First-principles data

Within GGA-PBE, sinoite (Si2N2O) is found to have an a-axis length of 8.966 Å, a lattice parameter b of 5.547 Å, a lattice constant c of 4.896 Å, a crystal density of 2.733 g/cc, a mean NN distance of 1.677 Å and a minimum first-shell coordination distance d_min of Si of 1.639 Å. Experimentally, it has a = 8.871, b = 5.491, c = 4.85 Å (diffraction, on the paper's own axes) and a density of 2.84 g/cm³ (sinoite, calculated density).